Calculated properties

We ran DFT-HSE06 on Ba2CeO4 in Pbam and found that its calculated E_gap is 4.11 eV. As measured, Sr5Nb5O17 (Pnnm) has a volume of 13.62 Å³/atom (295 K, diffraction). When orthorhombic Sr5Nb5O17 in Immm, #71 is calculated with DFT-r2SCAN, the average volume per atom is 13.8 Å^3/atom. When tetragonal Mn13Fe2 in P-42_1m, #113 is calculated with DFT-r2SCAN, the ρ is 6.69 g/cm³, the energy above the convex hull of competing phases is 73 meV atom⁻¹, the atomization energy per atom is 3.35 eV atom⁻¹ and the total density of states (TDOS) at E_F is 0.52 per eV per atom. When β-LiAsSe2(010) surface is calculated with the study of adsorption in HSE06+D4 (starting from r2SCAN+rVV10's structures) (remark: at this coverage), the ΔE_ads of H (HSE06-D4) is 1.00 eV. We ran DFT-r2SCAN on WZnAl2 in I4/mmm and found that its incompressibility is 165 GPa. When monoclinic Zr6As2O in C2/m, #12 is calculated with DFT-PBEsol, the incompressibility is 146 GPa. We ran r2SCAN0 on orthorhombic Sn8Ge7TaF48 in Fmmm, #69 (remark: the magnetic order is undecided) and found that its site magnetic moment (max.) is 0.39 Bohr magnetons and its μ_0M_s is 0.01 T. We ran DFT-r2SCAN on cubic Ga8As7N(110) surface in F-43m, #216 and found that its r2SCAN molecular adsorption energy of H2 is -0.05 eV. When tetragonal Ba8Zr3Sb4O24 in I4/mmm, #139 is calculated with DFT-HSE06, the magnetic moment is 0.00 μB per atom. We ran DFT-r2SCAN on orthorhombic Ag2CdGeS4(010) surface in Pmn2_1, #31 and found that its surface energy is 0.21 J/m2. When the carbon interstitial (C_i) in monoclinic MgMo2O7 in P2_1/c, #14 is calculated with DFT-r2SCAN, the E_bind (single C interstitial) is -2.34 eV, the relaxation volume Ω_rel of an interstitial carbon atom is 10.2 Å³ and the M_tot(host cell + one C atom) − M_tot(host cell) is 0.00 Bohr magnetons. When cubic Ba2ZnMoO6 in Fm-3m, #225 is calculated with DFT-r2SCAN, the average volume per atom is 13.3 Å^3/atom.